First-principles data

| crystal | space group | system | experimental value | functional | remark | atomic volume [Å³ per atom] |
|---|---|---|---|---|---|---|
| cubic Rb4ClBr3 | Pm-3m | - | - | r2SCAN+SOC | - | 40.3 |
| trigonal Fe3PtNi2 | P3m1 | - | - | EAM (force field) | - | 11.8 |
| tetragonal Ti2VNi | P4/mmm | - | - | rVV10 | - | 14.5 |
| BaCuSb | Cmcm | - | - | SevenNet-l3i5 (machine-learned potential) | - | 29.6 |
| double perovskite barium magnesium tungstate | - | - | volume 13.32 Å³/atom (diffraction) | r²SCAN | - | 13.3 |
| BaSrTiSe4 | P21/m | - | - | HSE06 | - | 30.6 |
| HfZr3Pd6Ag2 | I4mm | - | - | SevenNet-0 (machine-learned potential) | - | 17.9 |
| monoclinic Pt4Si3Ge | Pm | - | - | r2SCAN+SOC | - | 15.4 |
| monoclinic Pb2Cd2S3Te | Pm | - | - | r2SCAN+rVV10 | - | 29.5 |
| cubic Mo7Ge | Pm-3 | - | - | rVV10 | - | 16.1 |
| orthorhombic CaLaNi2Si4 | Amm2 | external pressure of 6 GPa | - | HSE06 | - | 16.4 |
| trigonal Sn2Si3C4Ge | P3m1 | +0.5% axial strain in the [11-20] direction | - | HSE06 | - | 14.4 |
| cinnabar-type cadmium telluride | - | biaxial ε_∥ = +2.4%, (10-10) plane | unstrained CdTe (F-43m): volume 34.01 Å³/atom (diffraction) | LDA | - | 30.5 |
| tetragonal Nb6Mn4CoPd | I4/mmm | - | - | PBEsol | - | 14.3 |
| LaO2 | I4/mmm | - | - | LDA | - | 12.9 |
| monoclinic Sn7GeAs8Se8 | P2 | - | - | rVV10 | - | 29.8 |
| tetragonal LaRhP | I41md | - | - | HSE12s | - | 20.2 |
| orthorhombic Ba2PdO4 | Cmmm | - | - | MACE-MPA-0 (machine-learned potential) | - | 20.2 |
| face-centered cubic aluminum | - | -3.6% axial strain in the [111] direction | unstrained Al (Fm-3m): volume 16.60 Å³/atom (diffraction) | OFR2 | doubtful: the k-mesh, or the interpolation on it, may be too coarse | 15.5 |
| tetragonal CuIn3Sb2S2 | P-4m2 | - | - | PBEsol | - | 27.1 |
| BaSbBi | Cmmm | at 4.5 GPa | - | r²SCAN | - | 32.8 |
| cubic V2WMo | Fm-3m | - | - | HSE06 | - | 14.2 |
| monoclinic Y2ScPt6Pd3 | C2/m | biaxial ε_∥ = +0.75%, (010) plane | - | PET-MAD-S 1.6 (machine-learned potential) | - | 16.9 |
| tetragonal Ba3Lu2O6 | I4/mmm | - | - | PBEsol | - | 17.6 |